Computed values

formula & space group & system & expt. & functional & remark & result \\
\hline
In2Ga5P5Sb2 & R3m & - & - & PBEsol & - & cell volume per atom 23.9 Å³/atom \\
rhombohedral SnSiO3 & R3m, #160 & - & - & PBEsol & doubtful & average Sn-site bond length (3 nearest neighbors) 2.451 angstrom \\
BiMoN3 & Ama2 & - & - & r2SCAN & - & hole effective mass (harmonic mean over directions) 0.453 m₀ \\
monoclinic Fe2Pt5Ni3 & C2/m, #12 & - & - & PBEsol & - & enthalpy of formation -0.12 eV atom⁻¹ \\
FeCo2Ni2 & R3m & +0.75% biaxial strain in the (0001) plane & - & HSEsol & doubtful: the cells may be in different spin or electronic states, so their differences needn't come from the stated change & density of states N(E) averaged over approximately E_F ± 0.2 eV 0.321 states/eV per atom; spin polarisation in the vicinity of the Fermi level -35.92 %; maximum site-projected spin moment 3.105 μB \\
Ti2AlN & P63/mmc & - & - & r2SCAN & - & enthalpy of formation -1.30 eV atom⁻¹ \\
Ba2CdB2O6 & R-3m & - & - & SOGGA & - & m_e* 0.42 m₀ \\
Ti2MoNi & P4/mmm & - & - & WC & - & density of states N(E) averaged over approximately E_F ± 0.2 eV 0.935 states/eV per atom; average v_F 2.918 10⁵ m/s \\
rock-salt NbC & Fm-3m & - & volume = 11.16 Å³/atom (diffraction) & vdW-DF2 & - & cell volume per atom 11.9 Å³/atom \\
tetragonal Co4Ni5In & P4/mmm, #123 & - & - & MACE-MPA-0 (machine-learned potential) & - & enthalpy of formation 0.13 eV atom⁻¹ \\
orthorhombic Ta5Rh & Cmmm, #65 & [100] axis strained by +3%, remaining dimensions unchanged & - & r2SCAN & - & total energy per atom referenced to zero strain 13.79 meV atom⁻¹; axial stress under uniaxial loading (tensile positive) 8.321 GPa \\
cubic Rb2MgMnF6 & Fm-3m, #225 & AFM, alternating (001) planes & - & TPSSh & - & calculated energy band gap 5.11 eV \\
triclinic Pd10SeS7 & P1, #1 & [010] axis strained uniaxially by +2% & - & optB88-vdW & - & calculated energy band gap 0.00 eV \\
W2TiS2Se2Te2 & P3m1 & - & - & LDA & - & magnetization M 0.00 Bohr magnetons per atom \\
orthorhombic Ga5NAs4 & Imm2, #44 & - & - & PBEsol & - & cell volume per atom 20.0 Å³/atom \\
tetragonal Ta8Ni & I4/mmm, #139 & - & - & r2SCAN & - & density of states N(E) averaged over approximately E_F ± 0.2 eV 0.802 states/eV per atom \\